Within PBEsol, CaNaP (P-62m) (remark: doubtful) is found to have an average ε_∞ of 8.242 and an orientationally averaged refractive index in the long-wavelength limit of 2.871. Within PET-OMat-S (machine-learned potential), ordered Ta1.5Nb0.5W (P4/mmm) is found to have an E_f of -0.06 eV/atom. TiSi4C5 (I-4m2) was studied in mBEEF (remark: doubtful), where its effective mass of electrons equals 1.92 m_0. Within r2SCAN, GaAg5Sr (I-4m2) is found to have a N(E) within ~0.2 eV of E_F of 0.347 states/eV per atom. B20 MnGe was studied in HSE06, where its N(E) within ~0.2 eV of E_F equals 0.372 states/eV per atom, its spin polarization near the Fermi level equals -14.40 % and its largest local spin magnetic moment μ_spin equals 4.107 μB. Experimentally, MnGe (P213) has an ordered moment of 1.81 μB (B20, for Mn, neutron powder diffraction). Within SevenNet-l3i5 (machine-learned potential), NbAlPb2O6 (Fm-3m) is found to have a bulk elastic modulus of 169 GPa. Within PBEsol, Sr3CaSn2O8 (Pm) is found to have a static dielectric constant ε_0 of 12.7. Within SevenNet-0 (machine-learned potential), Pb5Se4Te (R-3m) (+1% biaxial strain in the (0001) plane) (remark: without LO-TO splitting) is found to have a maximum zone-center phonon frequency (no LO-TO splitting) of 135 cm⁻¹. PdRb2F2Br2 (Pmm2) was studied in r2SCAN (remark: doubtful), where its directional harmonic mean hole mass ⟨1/m_h*⟩⁻¹ equals 2.927 m_0. Within PBEsol, In2ScYN4 (R3m) is found to have a directional harmonic mean hole mass ⟨1/m_h*⟩⁻¹ of 0.417 m_0, a polycrystalline shear modulus in the Voigt-Reuss-Hill approximation of 107.2 GPa, an isotropic Young's modulus in the Voigt–Reuss–Hill (VRH) scheme of 268.8 GPa, a C11 of 346.0 GPa and a C12 of 110.1 GPa. Within vdW-DF-C09, CuSiSO2 (Pmc2_1) (at 4 gigapascals) (remark: doubtful: the run may have ended in a false, metastable or unconverged electronic or spin state) is found to have a largest local spin magnetic moment μ_spin of 0.001 μB. Within HSE06, SrBePH (P3m1) (on the lattice of CaBePH) is found to have a calculated lowest direct bandgap of 3.170 eV. Within vdW-DF3-opt1, AlAuSe2 (Pccm) is found to have an effective mass of electrons of 0.44 m_0. Within PBEsol, TaTlF6 (Fm-3m) is found to have a calculated electronic band gap of 4.92 eV. TlCs4Cl5 (I4) (+1.2% uniaxial strain parallel to [100]) was studied in PBEsol, where its strain energy equals 0.367 meV atom⁻¹ and its σ_uniaxial (tensile > 0) equals 0.250 GPa. Within PBEsol, NiAgCu2 (P4mm) is found to have an E_f of 0.11 eV/atom. Ti2MoCu (Fm-3m) was studied in PBEsol, where its bulk elastic modulus equals 170 GPa. chalcopyrite InLiS2 was studied in r2SCAN (remark: without LO-TO splitting), where its maximum zone-center phonon frequency (no LO-TO splitting) equals 373 cm⁻¹. Measurements on InLiS2 (Pna21) find a highest zone-centre phonon of 400.4 cm⁻¹ (single crystal, polarized infrared reflectivity fit). Within r2SCAN, AgPd2W (P4/mmm) is found to have a volume of 15.5 Å3/atom. Within PBEsol, Au2Al2SeS3 (Cm) is found to have a Debye temperature from elastic wave velocities of 169.7 K. Within HSE06, Co3Ni2Rh (P4/mmm) (remark: doubtful: it relaxed to a cell whose proportions differ from the given one's by over 8%) is found to have a N(E) within ~0.2 eV of E_F of 0.372 states/eV per atom, a spin polarization near the Fermi level of -40.39 % and a largest local spin magnetic moment μ_spin of 2.185 μB. Within DD-RSH-CAM, AlLuLa2S6 (R3) is found to have a calculated electronic band gap of 3.35 eV. SnCdO3 (R3c) was studied in r²SCAN+D3(BJ), where its E_f equals -1.67 eV/atom. Within r2SCAN, Cd3MgS2Se2 (R3m) is found to have a directional harmonic mean hole mass ⟨1/m_h*⟩⁻¹ of 0.411 m_0.